Simulation summary

Compound, Space group, System, Method, Remark, Result, measured
PdRh2Ru, "P4/mmm, #123", -, DFT (LDA), -, density of states within about 0.2 eV of the Fermi level 1.163 states/eV per atom; mean Fermi velocity 4.327 10⁵ m/s, -
VSr3Si2O8, "P-3m1, #164", "neutral strontium monovacancy (6-fold site), 42-site supercell", DFT-HSE06, -, calculated gap between filled and empty levels 1.830 eV; net spin moment of the cell 7 μB; largest spin moment on one atom 2.406 μB, -
monoclinic V6C5, "C2/m, #12", "neutral interstitial nitrogen atom, 33-site supercell", TM, -, density of states within about 0.4 eV of the Fermi level 0.524 states/eV per atom, -
antifluorite dimagnesium germanide, -, -, PBEsol+D3(BJ), doubtful: it includes the strain energy of another functional's geometry, formation energy -0.3 eV per atom, "formation enthalpy = -115.2 kJ/mol (cubic, 298 K)"
AlTi2N, "P6_3/mmc, #194", "arsenic at the aluminum position, 1-in-8 replacement", r²SCAN+SOC, -, density of states within about 0.4 eV of the Fermi level 0.417 states/eV per atom, -
LiFePO4 (lithium iron(II) phosphate), "Cmcm, #63", "gallium at the iron position, 1-in-4 replacement", HISS, doubtful: the cell isn't fully relaxed, calculated widest gap near the Fermi level 1.723 eV; calculated gap between filled and empty levels 1.138 eV; net spin moment of the cell 11 μB; largest spin moment on one atom 3.526 μB, -
alpha-strontium metatantalate, -, "rhenium at the tantalum position, 1-in-8 replacement", DFT-HSE06, "doubtful: differences from other cells or methods may come from unequal k-meshes, smearings or other settings", largest spin moment on one atom 1.065 μB, -
Sr2GeN2(110) slab, "Cmce, #64", 9.7 Å thick, r²SCAN+rVV10, -, surface energy 1.0 J/m², -
Ca5Ge3O, "Fmmm, #69", "cobalt at the germanium position (8-fold site), 1-in-12 replacement", DFT (LDA), doubtful: it includes the strain energy of another functional's geometry, substitution energy 4.0 eV, -
Cd11AlFe2, "Cm, #8", -, DFT-r2SCAN, -, net magnetic moment 0.3 μB per atom, -
ZrCu2Sn, P63/mmc, "Sc substituting for Zr, 1 in 8", DFT-HSE06, -, density of states within about 0.4 eV of the Fermi level 0.142 states/eV per atom, -
PdSbF6, Fm-3m, -, DFT-PBEsol, -, formation energy -1.8 eV per atom, -
Cu2PtPd, "P4/mmm, #123", -, DFT-r2SCAN, -, density 13.37 g/cm³; mean distance to the nearest neighbour 2.586 Å; mean distance from Pd to its 8 nearest neighbours 2.586 Å; mean distance from Pt to its 8 nearest neighbours 2.586 Å, -
AgW(110) slab, "Cmme, #67", 10.3 Å thick, DFT-r2SCAN, -, surface energy 2.0 J/m², -
Hf2Mn3Ge, P63/mmc, "(10-10) surface, 8.5 Å film", PBEsol+DMFT, -, largest lasting moment of a d shell in the paramagnet 3.156 μB; largest instantaneous moment of a d shell 3.380 μB, -
CdI2-type silicon(IV) sulfide, "P-3m1, #164", "two-dimensional crystal, 2-layer", HSE06+D3, doubtful: two programs disagree under rVV10, hole mass (harmonic mean over directions) 0.315 m_e, -
In3PAs2, Imm2, -, DFT-HSE06, -, calculated band gap 0.7 eV, "In3PAs2 (alloy, F-43m): band gap = 0.7 eV (0 K, transmission edge and photoluminescence)"
GaFe4W3, "Pmmm, #47", -, PET-OMat-S (machine-learned potential), -, elastic Debye temperature 316.7 K, -
MoWSiGe3, "Amm2, #38", "neutral tungsten on the molybdenum site, 36-site supercell", DFT-r2SCAN, -, mean outward shift of the defect site's first shell of neighbours 0.002 Å; largest shift of a host atom 0.005 Å, -
PtSeTe, "P-3m1, #164", "two-dimensional crystal, 3-layer", rev-vdW-DF2, -, density of states within about 0.2 eV of the Fermi level 0.326 states/eV per atom, -
Sn2TiO4, P42/mbc, "W substituting for Sn, 1 in 8", DFT-PBEsol, "doubtful: the moment doesn't fit the electron count, so bands are partly filled on this k-mesh", net spin moment of the cell 0.666 μB; largest spin moment on one atom 0.228 μB, -
W2SeTe3, "Cm, #8", -, rVV10, -, shear modulus (Hill average) 29.43 GPa; Young's modulus (Hill average) 71.67 GPa; Poisson's ratio (Hill average) 0.217, -
CV2, "P-3m1, #164", -, DFT-PBEsol, -, density of states within about 0.4 eV of the Fermi level 0.641 states/eV per atom, -
VSCl, "C2/m, #12", "two-dimensional crystal, 2-layer", optPBE-vdW, -, net magnetic moment 0.7 μB per atom, -